First-principles data

1. PtPdNi2 in R-3m, no. 166, spins ferromagnetic: PBEsol cell parameter a 2.650 angstrom, lattice parameter c 50.81 angstrom, theoretical density 13.50 g/cm^3, average nearest-neighbor distance ⟨dNN⟩ 2.522 angstrom
2. AgGaSeSO8 in Cm, no. 8: r2SCAN cell parameter a 8.010 angstrom, b-axis lattice constant 5.289 angstrom, lattice parameter c 7.250 angstrom, theoretical density 4.508 g/cm^3, average nearest-neighbor distance ⟨dNN⟩ 1.661 angstrom
3. Nd2Ru2Al in Immm, no. 71, at 5 GPa: PBEsol cell parameter a 4.065 angstrom, b-axis lattice constant 5.745 angstrom, lattice parameter c 8.065 angstrom, theoretical density 9.128 g/cm^3, average nearest-neighbor distance ⟨dNN⟩ 2.648 angstrom, mean Ru-site bond distance (CN = 10) 2.822 angstrom
4. MnCoS2 in P-4m2, no. 115: r²SCAN+rVV10 cell parameter a 3.566 angstrom, lattice parameter c 5.028 angstrom, theoretical density 4.622 g/cm^3, average nearest-neighbor distance ⟨dNN⟩ 2.162 angstrom
5. Na2NiO2 in Immm, no. 71, -0.5% biaxial strain in the (100) plane: r2SCAN cell parameter a 2.836 angstrom, b-axis lattice constant 4.511 angstrom, lattice parameter c 9.393 angstrom, theoretical density 3.778 g/cm^3, average nearest-neighbor distance ⟨dNN⟩ 2.045 angstrom, shortest Na–X distance (X in the first shell) 2.288 angstrom
6. ScMoFe in Imma: PBEsol cell parameter a 5.087 angstrom, b-axis lattice constant 5.185 angstrom, lattice parameter c 7.014 angstrom, theoretical density 7.064 g/cm^3, average nearest-neighbor distance ⟨dNN⟩ 2.650 angstrom
7. Al2SSe2 in I41md, no. 109, at 1 GPa: HSE06 cell parameter a 6.915 angstrom, lattice parameter c 11.08 angstrom, theoretical density 3.057 g/cm^3, average nearest-neighbor distance ⟨dNN⟩ 2.279 angstrom, shortest S–X distance (X in the first shell) 2.200 angstrom, longest S–X distance (X = first-shell neighbor) 2.200 angstrom
8. Pt4CuZn3 in I4/mmm: r2SCAN cell parameter a 4.016 angstrom, lattice parameter c 13.90 angstrom, theoretical density 15.40 g/cm^3, average nearest-neighbor distance ⟨dNN⟩ 2.652 angstrom, shortest Pt–X distance (X in the first shell) 2.651 angstrom, longest Pt–X distance (X = first-shell neighbor) 2.840 angstrom
9. SrAg2BiF8 in P-1, no. 2: r2SCAN cell parameter a 4.066 angstrom, b-axis lattice constant 5.598 angstrom, lattice parameter c 8.000 angstrom, theoretical density 6.086 g/cm^3, average nearest-neighbor distance ⟨dNN⟩ 2.285 angstrom
10. Ti3Te4 in C2/m, no. 12: r2SCAN cell parameter a 14.38 angstrom, b-axis lattice constant 3.844 angstrom, lattice parameter c 7.086 angstrom, theoretical density 6.373 g/cm^3, average nearest-neighbor distance ⟨dNN⟩ 2.754 angstrom, angle β between the conventional lattice vectors a and c 119.5 degrees
11. TiPdAu6 in C2/m, no. 12: r2SCAN cell parameter a 8.990 angstrom, b-axis lattice constant 4.092 angstrom, lattice parameter c 8.312 angstrom, theoretical density 16.40 g/cm^3, average nearest-neighbor distance ⟨dNN⟩ 2.837 angstrom, angle β between the conventional lattice vectors a and c 117.8 degrees
12. MoCo3Si4 in R3, no. 146, -1% biaxial strain in the (0001) plane: r2SCAN cell parameter a 6.312 angstrom, lattice parameter c 8.081 angstrom, theoretical density 6.880 g/cm^3, average nearest-neighbor distance ⟨dNN⟩ 2.301 angstrom, shortest Co–X distance (X in the first shell) 2.283 angstrom, longest Co–X distance (X = first-shell neighbor) 2.883 angstrom
13. Pt3Pd2In in Fddd, no. 70, at 7.5 GPa: r2SCAN cell parameter a 5.619 angstrom, b-axis lattice constant 7.814 angstrom, lattice parameter c 16.72 angstrom, theoretical density 16.52 g/cm^3, average nearest-neighbor distance ⟨dNN⟩ 2.750 angstrom, shortest In–X distance (X in the first shell) 2.763 angstrom
14. Hf2PtGe in P21/m, no. 11, +0.5% biaxial strain in the (001) plane: r2SCAN cell parameter a 5.434 angstrom, b-axis lattice constant 3.863 angstrom, lattice parameter c 7.680 angstrom, theoretical density 13.67 g/cm^3, average nearest-neighbor distance ⟨dNN⟩ 2.675 angstrom, shortest Ge–X distance (X in the first shell) 2.618 angstrom
15. Cu2SnTe3 in Cmc21, no. 36, -2% biaxial strain in the (001) plane: r2SCAN cell parameter a 12.69 angstrom, b-axis lattice constant 7.307 angstrom, lattice parameter c 7.233 angstrom, theoretical density 6.228 g/cm^3, average nearest-neighbor distance ⟨dNN⟩ 2.582 angstrom, shortest Te–X distance (X in the first shell) 2.546 angstrom; vs measured: unstrained Cu2SnTe3 (cubic, F-43m): density 6.29 g/cm³ (X-ray density, X-ray diffraction)
16. Sr3CaO12 in C2, no. 5: r2SCAN cell parameter a 13.36 angstrom, b-axis lattice constant 5.923 angstrom, lattice parameter c 6.317 angstrom, theoretical density 3.723 g/cm^3, average nearest-neighbor distance ⟨dNN⟩ 1.713 angstrom, angle β between the conventional lattice vectors a and c 117.9 degrees
17. MoPt3Se8 in C2/m: r²SCAN+rVV10 cell parameter a 22.44 angstrom, b-axis lattice constant 3.647 angstrom, lattice parameter c 6.494 angstrom, theoretical density 8.533 g/cm^3, average nearest-neighbor distance ⟨dNN⟩ 2.520 angstrom, angle β between the conventional lattice vectors a and c 106.0 degrees
18. AgAlSiTe4 in I-4, no. 82, +0.8% uniaxial strain along [001]: HSE06 cell parameter a 6.148 angstrom, lattice parameter c 11.52 angstrom, theoretical density 5.137 g/cm^3, average nearest-neighbor distance ⟨dNN⟩ 2.585 angstrom, shortest Ag–X distance (X in the first shell) 2.811 angstrom, longest Ag–X distance (X = first-shell neighbor) 2.811 angstrom
19. wurtzite CdSe in P63mc: HSE06 cell parameter a 4.348 angstrom, lattice parameter c 7.088 angstrom, theoretical density 5.478 g/cm^3, average nearest-neighbor distance ⟨dNN⟩ 2.659 angstrom, shortest Se–X distance (X in the first shell) 2.659 angstrom, longest Se–X distance (X = first-shell neighbor) 2.665 angstrom; vs measured: a = 6.05 Å, density 5.655 g/cm³ (hexagonal, single crystal, 298 K)
20. Au7Ni2 in P-31m, no. 162, -1% uniaxial strain along [1-100]: r2SCAN cell parameter a 4.930 angstrom, lattice parameter c 6.815 angstrom, theoretical density 17.19 g/cm^3, average nearest-neighbor distance ⟨dNN⟩ 2.724 angstrom, shortest Ni–X distance (X in the first shell) 2.718 angstrom, longest Ni–X distance (X = first-shell neighbor) 2.876 angstrom
21. Y4SnSbS2 in P2/m, no. 10: r2SCAN cell parameter a 7.208 angstrom, b-axis lattice constant 4.166 angstrom, lattice parameter c 7.235 angstrom, theoretical density 5.352 g/cm^3, average nearest-neighbor distance ⟨dNN⟩ 2.911 angstrom, angle β between the conventional lattice vectors a and c 109.5 degrees
22. MoNi9Sb2 in P4/mmm, no. 123: r2SCAN cell parameter a 3.657 angstrom, lattice parameter c 11.04 angstrom, theoretical density 9.763 g/cm^3, average nearest-neighbor distance ⟨dNN⟩ 2.551 angstrom
23. SiC2N4 in Pn-3m, +2.4% biaxial strain in the (111) plane: HSE06 cell parameter a 6.596 angstrom, theoretical density 1.259 g/cm^3, average nearest-neighbor distance ⟨dNN⟩ 1.269 angstrom, shortest C–X distance (X in the first shell) 1.200 angstrom, longest C–X distance (X = first-shell neighbor) 1.201 angstrom, strain perpendicular to the (111) plane -6.885 %
24. CdH12TeO9 in R3, at 1.5 GPa: HSE06 cell parameter a 9.178 angstrom, lattice parameter c 8.816 angstrom, theoretical density 3.068 g/cm^3, average nearest-neighbor distance ⟨dNN⟩ 1.163 angstrom, shortest Cd–X distance (X in the first shell) 2.279 angstrom, longest Cd–X distance (X = first-shell neighbor) 2.318 angstrom
25. zircon-type LuCrO4, spins alternating (001) planes: r2SCAN cell parameter a 7.038 angstrom, lattice parameter c 6.187 angstrom, theoretical density 6.306 g/cm^3, average nearest-neighbor distance ⟨dNN⟩ 1.797 angstrom; vs measured: LuCrO4 (I41/amd): a = 7.019, c = 6.19 Å (diffraction)
26. Mo2GaC in P-6m2, no. 187: r2SCAN cell parameter a 2.915 angstrom, lattice parameter c 7.100 angstrom, theoretical density 8.698 g/cm^3, average nearest-neighbor distance ⟨dNN⟩ 2.316 angstrom, shortest Mo–X distance (X in the first shell) 2.171 angstrom, longest Mo–X distance (X = first-shell neighbor) 2.171 angstrom; vs measured: Mo2GaC (P63/mmc): density 8.79 g/cm³ (theoretical density from lattice parameters)
27. LaSH in P-6m2, no. 187: HSE06 cell parameter a 3.995 angstrom, lattice parameter c 3.936 angstrom, theoretical density 5.249 g/cm^3, average nearest-neighbor distance ⟨dNN⟩ 2.548 angstrom, shortest H–X distance (X in the first shell) 2.306 angstrom, longest H–X distance (X = first-shell neighbor) 2.306 angstrom
28. TiNb2MoS8 in Imm2, no. 44: r²SCAN+D3(BJ) cell parameter a 3.275 angstrom, b-axis lattice constant 24.25 angstrom, lattice parameter c 5.734 angstrom, theoretical density 4.275 g/cm^3, average nearest-neighbor distance ⟨dNN⟩ 2.436 angstrom, shortest Nb–X distance (X in the first shell) 2.458 angstrom
29. AgPd3Au2Sn8 in Pm, no. 6: r2SCAN cell parameter a 7.680 angstrom, b-axis lattice constant 4.371 angstrom, lattice parameter c 9.695 angstrom, theoretical density 9.351 g/cm^3, average nearest-neighbor distance ⟨dNN⟩ 2.760 angstrom, angle β between the conventional lattice vectors a and c 105.0 degrees
30. Cu3SbS4 in Amm2, Imm2 order: r2SCAN cell parameter a 3.748 angstrom, b-axis lattice constant 8.303 angstrom, lattice parameter c 9.582 angstrom
31. Sn3Si3N8 in C2: HSE06 cell parameter a 9.690 angstrom, b-axis lattice constant 7.006 angstrom, lattice parameter c 6.752 angstrom, theoretical density 5.469 g/cm^3, average nearest-neighbor distance ⟨dNN⟩ 1.794 angstrom, angle β between the conventional lattice vectors a and c 133.0 degrees
32. KMn2F7 in Cmmm: r2SCAN cell parameter a 6.107 angstrom